Cs3Ce2DyS6 [C2/m]; hybrid DFT (HSE06) (remark: 4f levels left out); calculated direct band gap 2.81 eV
AgRuSbO6 [#15]; hybrid DFT (HSE06); calculated direct band gap 1.31 eV
Yb2CuOsO6 [C2/m]; hybrid DFT (HSE06); calculated direct band gap 0.69 eV
sulvanite-type Cu3NbS4; hybrid DFT (HSE06); calculated direct band gap 3.11 eV; calculated band gap in the presence of spin-orbit coupling 2.59 eV
BaGdCuFeO5 [P4mm]; hybrid DFT (HSE06); calculated direct band gap 3.22 eV
ZnV2O4 [#88]; GW (G₀W₀@r²SCAN); calculated direct band gap 1.30 eV; calculated band gap in the presence of spin-orbit coupling 1.25 eV; quasiparticle renormalization factor Z at the VBM 0.62; quasiparticle weight at the conduction band minimum 0.62
Li3PrSe3 [#148]; DFT (r2SCAN) (remark: 4f levels left out); calculated direct band gap 3.03 eV
SrCaAsBr [R3m]; r²SCAN+rVV10; calculated direct band gap 1.89 eV
Na3Ag3ZnF8 [R-3m]; hybrid DFT (HSE06); calculated direct band gap 3.76 eV; calculated band gap in the presence of spin-orbit coupling 3.67 eV
K5NaO2Cl2 [Amm2]; hybrid DFT (HSE06); calculated direct band gap 2.65 eV; calculated band gap in the presence of spin-orbit coupling 2.65 eV
HgPuCl6 [#12]; hybrid DFT (HSE06); calculated direct band gap 2.24 eV
PdScTeO6 [#102]; hybrid DFT (HSE06); calculated direct band gap 0.52 eV
La2NiMnO6 [Fm-3m]; hybrid DFT (HSE06); calculated direct band gap 3.39 eV
C7H9NO6S [#2]; hybrid DFT (HSE06); calculated direct band gap 4.39 eV; calculated band gap in the presence of spin-orbit coupling 4.28 eV
AcH2F [#194]; DFT (r2SCAN); calculated direct band gap 3.38 eV; calculated band gap in the presence of spin-orbit coupling 2.83 eV
C16H22N2 [#2]; hybrid DFT (HSE06); calculated direct band gap 4.25 eV; calculated band gap in the presence of spin-orbit coupling 4.15 eV
RbCaPuBr6 [#163]; r²SCAN+U; calculated direct band gap 2.00 eV; calculated band gap in the presence of spin-orbit coupling 1.85 eV
GaSb-I; GW (G₀W₀@r²SCAN); calculated direct band gap 0.92 eV; quasiparticle renormalization factor Z at the VBM 0.76; quasiparticle weight at the conduction band minimum 0.77; calculated band gap in the presence of spin-orbit coupling 0.70 eV; calculated smallest direct gap including spin–orbit coupling (SOC) 0.70 eV [experiment: band gap = 0.75 eV (zincblende, 300 K, direct), band gap = 0.7 eV (zincblende, 300 K)]
C16H14N2O3S2 [#2]; hybrid DFT (HSE06); calculated direct band gap 3.57 eV; calculated band gap in the presence of spin-orbit coupling 3.51 eV
Ca2CuBe2P3 [#194]; hybrid DFT (HSE06); calculated direct band gap 1.43 eV; calculated band gap in the presence of spin-orbit coupling 0.36 eV; calculated smallest direct gap including spin–orbit coupling (SOC) 1.42 eV
CsRb3Cl4 [Pm-3m]; hybrid DFT (HSE06); calculated direct band gap 6.09 eV; calculated band gap in the presence of spin-orbit coupling 6.02 eV
CdGaAlSe4 [#82]; hybrid DFT (HSE06); calculated direct band gap 2.67 eV; calculated band gap in the presence of spin-orbit coupling 2.52 eV; calculated smallest direct gap including spin–orbit coupling (SOC) 2.52 eV
Sr2ZnMoN4 [#59]; hybrid DFT (HSE06); calculated direct band gap 2.45 eV; calculated band gap in the presence of spin-orbit coupling 2.42 eV
Ba2CuScO4 [#123]; hybrid DFT (HSE06); calculated direct band gap 3.53 eV; calculated band gap in the presence of spin-orbit coupling 3.40 eV